Simulation summary

compound, space group, system, lab value, functional, result
beta-gallium mononitride, -, -, GaN (P63mc): volume 11.52 Å³/atom (diffraction), optB88-vdW, volume per atom 11.9 A^3/atom
orthorhombic SrAl2ZrO6, "Imm2, orthorhombic", 6 GPa, -, DFT (PBE), electron band mass 1.19 m_e
Si2CGe, I-42d, +0.75% biaxial strain in the (100) plane, -, PBE0@PBE, calculated energy gap 1.70 eV
L12 Pt3Sn, "Pm-3m, cubic", 6 GPa, -, DFT (PBEsol), electronic DOS in a window of about ±0.2 eV centered on the Fermi energy 0.296 states/eV per atom; mean Fermi speed 3.080 10⁵ m/s
orthorhombic CoFe2Ni, "Pmm2, orthorhombic", -, -, DFT (PBE), calculated energy gap 0.00 eV
In2GaAs3, Imm2, -, -, DFT (PBEsol), calculated energy gap 0.00 eV
trigonal NbReS2Se2, "P3m1, trigonal", -, -, PBE+D3(BJ), volume per atom 18.8 A^3/atom
baddeleyite-type titanium(IV) oxide, -, 16 GPa, TiO2 (P21/c) at ambient pressure: volume 8.68 Å³/atom (diffraction), DFT (PBEsol), volume per atom 8.8 A^3/atom
alpha-sodium aluminum dioxide, -, (0001) in-plane biaxial strain of +1.2%, -, HSE06@PBE, calculated Eg^dir 6.311 eV
rhombohedral In5PAs2Sb2, "R3m, rhombohedral", (0001) in-plane biaxial strain of +2%, -, MACE-MPA-0 (machine-learned potential), volume per atom 32.3 A^3/atom
trigonal Cu2SSe, "P3m1, trigonal", (0001) in-plane biaxial strain of +1%, -, DFT (PBEsol), lattice constant a 3.873 Å; unit cell dimension c 16.74 Å; density 5.456 g/cm³; ⟨dNN⟩ 2.280 Å; minimum first-shell distance around Se 2.260 Å; longest Se bond length in the first coordination shell 2.393 Å
orthorhombic Ni10Zn3Si3, "Amm2, orthorhombic", (010) in-plane biaxial strain of +0.75%, -, DFT-LDA, electronic DOS in a window of about ±0.4 eV centered on the Fermi energy 0.522 states/eV per atom
monoclinic Ga2AlAs3, "Cm, monoclinic", "Cm site ordering, fraction of unlike pairs = 50%", -, DFT (PBEsol), lattice constant a 20.89 Å; unit-cell edge length b 4.025 Å; unit cell dimension c 6.964 Å; density 4.706 g/cm³; ⟨dNN⟩ 2.461 Å; β (conventional cell) 109.4 °
monoclinic LuV4Ag3O12, "C2/m, monoclinic", -, -, PBE+U, maximum spin magnetic moment on a single atom 0.990 μ_B
orthorhombic KLaZr2O6, "Pmm2, orthorhombic", -, -, DFT (PBE), formation enthalpy -3.19 eV per atom
hexagonal FeNiSn2, "P6/mmm, hexagonal", -, -, PW91, calculated energy gap 0.00 eV